First-principles data

- Ga5AlAs3Sb3 (space group R3), Fe substituting for Ga (site 3 of 3), 1 in 10: DFT-PBEsol lattice constant a 7.136 Å, lattice constant c 20.73 Å, mean distance from the doped site to its 4 nearest neighbours 2.459 Å, change in volume per atom -1.228 %
- BiBrO₂Sr (space group Cmcm): DFT-PBE lattice constant a 5.847 Å, lattice constant b 13.17 Å, lattice constant c 5.730 Å, density 6.148 g/cm³, mean distance to the nearest neighbour 2.523 Å, shortest distance between two atoms 2.229 Å; vs expt.: a = 5.768, b = 12.825, c = 5.646 Å (diffraction, on the paper's own axes)
- 2H-tin(IV) sulfide (space group P3̄m1), point defect Al_Sn, under -2.4% of biaxial strain in the (0001) plane, 25% Al: PBE+D3(BJ) lattice constant a 3.579 Å, lattice constant c 5.487 Å, mean distance from the doped site to its 6 nearest neighbours 2.434 Å, change in volume per atom -7.281 %
- PtS₄Zr (space group P2/m): r²SCAN+D3(BJ) lattice constant a 5.773 Å, lattice constant b 3.614 Å, lattice constant c 5.920 Å, density 5.577 g/cm³, mean distance to the nearest neighbour 2.446 Å, mean distance from Pt to its 6 nearest neighbours 2.423 Å
- nickel monosilicide (space group Pmmn): DFT-PBEsol lattice constant a 2.972 Å, lattice constant b 3.259 Å, lattice constant c 4.690 Å, density 6.345 g/cm³, mean distance to the nearest neighbour 2.340 Å, shortest distance between two atoms 2.340 Å; vs expt.: a = 3.027 Å (powder XRD, on the paper's own axes); NiSi (Pnma): density 5.99 g/cm³
- hexagonal trisodium bismuthide (space group P6₃/mmc): DFT (r2SCAN) lattice constant a 5.417 Å, lattice constant c 9.620 Å; vs expt.: a = 5.448, c = 9.655 Å (Na3As type)
- As₂O₈Sr₃ (space group R3̄m), point defect Ge_As, 1 in 4: DFT (r2SCAN) lattice constant a 5.585 Å, lattice constant c 20.16 Å, mean distance from the doped site to its 4 nearest neighbours 1.750 Å, change in volume per atom 0.348 %
- phosphorus(III) iodide (space group R3̄): PBE+D3(BJ) lattice constant a 6.990 Å, density 4.807 g/cm³; vs expt.: PI3 (hexagonal, P63): density 4.18 g/cm³ (X-ray density)
- CuSn₄ (space group Ccce): DFT-PBE lattice constant a 6.461 Å, lattice constant b 11.93 Å, lattice constant c 6.396 Å, density 7.257 g/cm³, mean distance to the nearest neighbour 2.797 Å, shortest distance between two atoms 2.797 Å
- 4H-Ge (space group P63/mmc), Al substituting for Ge (site 2 of 2), 1 in 32: DFT-PBE lattice constant a 4.069 Å, lattice constant c 13.39 Å, mean distance from the doped site to its 4 nearest neighbours 2.485 Å, change in volume per atom 0.100 %
- C₂N₃Nb₂W₃ (space group P6̄m2), point defect B_C, 1 in 8: DFT-PBE lattice constant a 2.943 Å, lattice constant c 14.36 Å, mean distance from the doped site to its 6 nearest neighbours 2.241 Å, change in volume per atom 0.381 %
- Sc3In2N5 (space group Immm), Sn substituting for Sc (site 1 of 2), 1 in 9: DFT (LDA) lattice constant a 3.198 Å, lattice constant b 4.532 Å, lattice constant c 15.96 Å, mean distance from the doped site to its 6 nearest neighbours 2.222 Å, change in volume per atom 0.695 %
- B$_2$Te$_5$ (space group I4/m, no. 87), Zn atom occupying a B lattice site, 25% Zn-doped: DFT-PBE lattice constant a 7.843 Å, lattice constant c 6.399 Å, mean distance from the doped site to its 4 nearest neighbours 2.622 Å, change in volume per atom 0.272 %
- hcp scandium: DFT-PBEsol lattice constant a 3.275 Å, lattice constant c 5.078 Å, density 3.165 g/cm³, mean distance to the nearest neighbour 3.166 Å, shortest distance between two atoms 3.166 Å; vs expt.: a = 3.308, c = 5.268 Å (alpha, hcp, 298 K), density 2.992 g/cm³ (hcp, 293 K, X-ray)
- ordered Cs₀.₅Rb₀.₅SbO₃ (space group Fm3̄m), point defect Ba_Rb, 1 in 4: DFT (r2SCAN) lattice constant a 8.200 Å, mean distance from the doped site to its 12 nearest neighbours 2.840 Å, change in volume per atom 1.349 %
- MoSi₄Ti (space group F222): DFT (LDA) lattice constant a 4.628 Å, lattice constant b 8.144 Å, lattice constant c 8.466 Å, density 5.332 g/cm³, mean distance to the nearest neighbour 2.488 Å, shortest distance between two atoms 2.469 Å
- MgRuN2 (space group R3m): DFT (r2SCAN) lattice constant a 3.248 Å, lattice constant c 16.07 Å
- ordered Sn₀.₆₂₅Si₀.₃₇₅ (space group P4̄3m): DFT-PBEsol lattice constant a 6.128 Å
- BiSb₂Te₃ (space group P3m1), point defect Cl_Te (site 2 of 6), 1 in 18: PBE+D3(BJ) lattice constant a 4.357 Å, lattice constant c 23.24 Å, mean distance from the doped site to its 3 nearest neighbours 2.975 Å, change in volume per atom -0.059 %
- AlGa₂N₃ (space group Imm2): DFT-PBEsol lattice constant a 3.155 Å, lattice constant b 9.462 Å, lattice constant c 4.455 Å
- AgBr (space group F-43m): DFT (r2SCAN) lattice constant a 6.245 Å, density 5.120 g/cm³, mean distance to the nearest neighbour 2.704 Å, mean distance from Br to its 4 nearest neighbours 2.704 Å; vs expt.: AgBr (cubic, Fm-3m): density 6473 kg/m³ (293 K)
- trigonal tellurium, point defect Sb_Te, 3.7% Sb: PBE+D3(BJ) lattice constant a 4.337 Å, lattice constant c 6.006 Å
- WMoCuAl5 (space group P4/mmm), Mn substituting for W, 1 in 4: DFT-PBE lattice constant a 3.772 Å, lattice constant c 8.228 Å, mean distance from the doped site to its 12 nearest neighbours 2.663 Å, change in volume per atom -0.793 %
- BaMg₂Tl (space group Fm3̄m), point defect Hg_Tl, 1 in 8: DFT (r2SCAN) lattice constant a 7.693 Å, mean distance from the doped site to its 8 nearest neighbours 3.229 Å, change in volume per atom -0.808 %